crystal & symmetry & system & functional & remark & result & experimental value \\
\hline
hcp Li & P63/mmc & -3% uniaxial strain along [0001] & DFT (PBEsol) & - & density of states within about 0.2 eV of the Fermi level 0.485 states/eV per atom; mean Fermi velocity 7.599 10⁵ m/s; Drude plasma energy (mean over directions) 6.500 eV; Drude plasma energy (in the basal plane) 6.373 eV; Drude plasma energy (along c) 6.746 eV; resistivity times mean free path, ρλ (mean over directions) 9.661 10⁻¹⁶ Ω m² & unstrained Li (Im-3m): plasma energy = 6.4 eV (Drude fit to optical data), plasma energy = 6.4 eV (by fitting optical data) \\
Ta2RuAl5 & No. 123 & - & DFT (r2SCAN) & - & density of states within about 0.2 eV of the Fermi level 0.488 states/eV per atom & - \\
Li5Sn2 & No. 166 & - & DFT (PBEsol) & - & density of states within about 0.2 eV of the Fermi level 0.169 states/eV per atom & - \\
HfTi2C3 & No. 164 & - & DFT (PBEsol) & - & density of states within about 0.2 eV of the Fermi level 0.149 states/eV per atom; shear modulus (Hill average) 184.1 GPa; Young's modulus (Hill average) 446.1 GPa; elastic constant C11 498.1 GPa; elastic constant C12 131.7 GPa; elastic constant C13 144.2 GPa & - \\
hcp Ag & No. 194 & +1% uniaxial strain along [1-100] & DFT (PBEsol) & - & density of states within about 0.2 eV of the Fermi level 0.290 states/eV per atom; mean Fermi velocity 12.85 10⁵ m/s; Drude plasma energy (mean over directions) 9.035 eV; resistivity times mean free path, ρλ (mean over directions) 8.276 10⁻¹⁶ Ω m²; uniaxial stress, positive in tension 0.970 GPa & unstrained Ag (Fm-3m): plasma energy = 9.1 eV (Drude, interband term separate) \\
ScAuGe & No. 186 & - & DFT (PBE) & doubtful & density of states within about 0.2 eV of the Fermi level 0.181 states/eV per atom & - \\
rutile OsO2 & - & at 5 GPa & DFT (PBEsol) & - & density of states within about 0.2 eV of the Fermi level 0.463 states/eV per atom; shear modulus (Hill average) 86.47 GPa; Young's modulus (Hill average) 239.0 GPa; elastic constant C11 348.4 GPa; elastic constant C12 329.0 GPa; elastic constant C13 260.6 GPa & - \\
TaWNb2 & No. 216 & - & DFT (r2SCAN) & - & density of states within about 0.2 eV of the Fermi level 1.037 states/eV per atom; mean Fermi velocity 6.189 10⁵ m/s & - \\
NiSi2 & Fm-3m & at 4 GPa & DFT (LDA) & - & density of states within about 0.2 eV of the Fermi level 0.287 states/eV per atom; mean Fermi velocity 6.547 10⁵ m/s & - \\
body-centered cubic Nb & - & - & DFT (PBE) & - & density of states within about 0.2 eV of the Fermi level 1.476 states/eV per atom; mean Fermi velocity 5.740 10⁵ m/s; Drude plasma energy (mean over directions) 9.405 eV; resistivity times mean free path, ρλ (mean over directions) 3.843 10⁻¹⁶ Ω m² & plasma energy = 7.21 eV (from infrared Drude fit, optical), product of resistivity and mean free path = 3.7 10⁻¹⁶ Ω m² (the empirical constant of Goodman and Kuhn) \\
HfWC2 & No. 164 & - & DFT (r2SCAN) & - & density of states within about 0.2 eV of the Fermi level 0.360 states/eV per atom; mean Fermi velocity 4.019 10⁵ m/s; Drude plasma energy (mean over directions) 3.861 eV; Drude plasma energy (in the basal plane) 3.919 eV; Drude plasma energy (along c) 3.743 eV; resistivity times mean free path, ρλ (mean over directions) 14.30 10⁻¹⁶ Ω m² & - \\
Mo2Al3 & No. 139 & - & DFT (PBEsol) & - & density of states within about 0.2 eV of the Fermi level 0.551 states/eV per atom; shear modulus (Hill average) 63.97 GPa; Young's modulus (Hill average) 168.2 GPa; elastic constant C11 179.8 GPa; elastic constant C12 147.7 GPa; elastic constant C13 113.7 GPa & - \\
W3Nb2 & No. 166 & on the lattice of W3Mo2 & DFT (PBE) & - & density of states within about 0.2 eV of the Fermi level 0.455 states/eV per atom & - \\
LaB6 & No. 221 & -0.8% biaxial strain in the (001) plane & WC & - & density of states within about 0.2 eV of the Fermi level 0.128 states/eV per atom & - \\
Ni3CdN & Pm-3m & - & DFT (PBEsol) & - & density of states within about 0.2 eV of the Fermi level 0.643 states/eV per atom; Drude plasma energy (mean over directions) 3.378 eV; resistivity times mean free path, ρλ (mean over directions) 13.96 10⁻¹⁶ Ω m² & - \\
Al2NbRu3 & No. 123 & - & DFT (PBEsol) & - & density of states within about 0.2 eV of the Fermi level 0.404 states/eV per atom; shear modulus (Hill average) 114.9 GPa; Young's modulus (Hill average) 295.5 GPa; elastic constant C11 403.4 GPa; elastic constant C12 135.2 GPa; elastic constant C13 149.2 GPa & - \\